{"compound": "GeSi2O6", "space_group": "No. 21", "system": "+1% uniaxial strain parallel to [100]", "method": "rigid-ion Morse (force field)", "volume [A^3/atom]": 15}
{"compound": "AuIn2Sn2Sb", "space_group": "No. 160", "method": "DFT (r2SCAN)", "volume [A^3/atom]": 28}
{"compound": "MgAl2PbO6", "space_group": "No. 123", "method": "r2SCAN+rVV10", "volume [A^3/atom]": 10}
{"compound": "ordered SrHf0.5Ti0.5O3", "space_group": "No. 87", "method": "DFT-PBE", "volume [A^3/atom]": 13}
{"compound": "C15 ZrZn2", "space_group": "Fd-3m", "method": "DFT-PBE", "volume [A^3/atom]": 17, "lab value": "volume = 16.86 Å³/atom (diffraction)"}
{"compound": "ordered HgSe0.5Te0.5", "space_group": "No. 160", "method": "DFT (LDA)", "volume [A^3/atom]": 31}
{"compound": "ordered Cd0.5Zn0.5O", "space_group": "No. 115", "method": "CHGNet 0.3.0 (machine-learned potential)", "volume [A^3/atom]": 15}
{"compound": "ordered Cd0.5Hg0.5S0.5Se0.5", "space_group": "No. 25", "system": "biaxially strained by +2.4% in the (001) plane", "method": "DFT-PBE", "volume [A^3/atom]": 29}
{"compound": "Li3Ag3PAs", "space_group": "No. 156", "system": "pressure: 20 GPa", "method": "MACE-MPA-0 (machine-learned potential)", "volume [A^3/atom]": 14}
{"compound": "boron monoarsenide", "space_group": "No. 194", "method": "DFT (LDA)", "volume [A^3/atom]": 17, "lab value": "BAs (F-43m): volume = 13.63 Å³/atom (diffraction)"}
{"compound": "Cs2RbSn3I9", "space_group": "P-3m1", "method": "DFT (r2SCAN)", "volume [A^3/atom]": 48}
{"compound": "AlB2-type scandium diboride", "system": "pressure: 3 GPa", "method": "DFT (LDA)", "volume [A^3/atom]": 9, "lab value": "ScB2 (P6/mmm) at ambient pressure: volume = 10.08 Å³/atom (diffraction)"}
{"compound": "CuSn4", "space_group": "No. 68", "system": "biaxially strained by -3% in the (010) plane", "method": "DFT-PBEsol", "remark": "doubtful: the k-mesh, or the interpolation on it, may be too coarse", "volume [A^3/atom]": 22}
{"compound": "YScGa2N4", "space_group": "No. 166", "method": "PET-OMAD-S+D3(BJ) (machine-learned potential)", "volume [A^3/atom]": 11}
{"compound": "InGaN2", "space_group": "R3m", "system": "at 1 GPa", "method": "DFT-PBEsol", "volume [A^3/atom]": 13}
{"compound": "ordered W0.5Mo0.5S2", "space_group": "No. 187", "method": "PET-MAD-S 1.6+D3(BJ) (machine-learned potential)", "volume [A^3/atom]": 18}
{"compound": "ordered In0.5Al0.5Sb", "space_group": "No. 115", "system": "biaxially strained by -2.25% in the (001) plane", "method": "DFT-PBE", "volume [A^3/atom]": 33}
{"compound": "A15 trimolybdenum silicide", "space_group": "No. 223", "method": "DFT-PBE", "volume [A^3/atom]": 15, "lab value": "volume = 14.61 Å³/atom (diffraction)"}
{"compound": "Cd2Hg2S3Te", "space_group": "P3m1", "method": "optB88-vdW", "volume [A^3/atom]": 29}
{"compound": "Zn2AsBr", "space_group": "P3m1", "system": "-3% biaxial strain in the (11-20) plane", "method": "DFT (LDA)", "volume [A^3/atom]": 23}
{"compound": "KScSn2O6", "space_group": "No. 25", "method": "DFT-PBEsol", "volume [A^3/atom]": 14}
{"compound": "ZrSiC2", "space_group": "No. 156", "method": "DFT (r2SCAN)", "volume [A^3/atom]": 13}
{"compound": "ZrTi3O8", "space_group": "Cm", "system": "at 20 GPa", "method": "GFN1-xTB (tight binding)", "volume [A^3/atom]": 9}
{"compound": "PbTi2SnO6", "space_group": "No. 123", "method": "SCAN", "volume [A^3/atom]": 12}